Simulation summary

Formula, Symmetry, System, Method, Result
Sc-Cd compound ScCd15, #123, -, r2SCAN, mean atomic volume 21.6 Å3/atom
Al2CS, #164, -, HSE06, calculated smallest valence-to-conduction band separation at the same k-point 4.13 eV; crystal density 2.45 g/cm³; decomposition energy (negative if stable) -39 meV per atom
Ba2HfO4, I4/mmm, -, an estimate of Ce³⁺'s light (r²SCAN+U ΔSCF and a learned potential's force constants), "estimated ΔE_Stokes(Ce³⁺) 0.39 eV; est. emission FWHM per band (Ce³⁺ doublet, 300 K) 253 meV"
Cu4InSn, F-43m, (111) surface, r2SCAN, surface energy γ 0.85 J m-2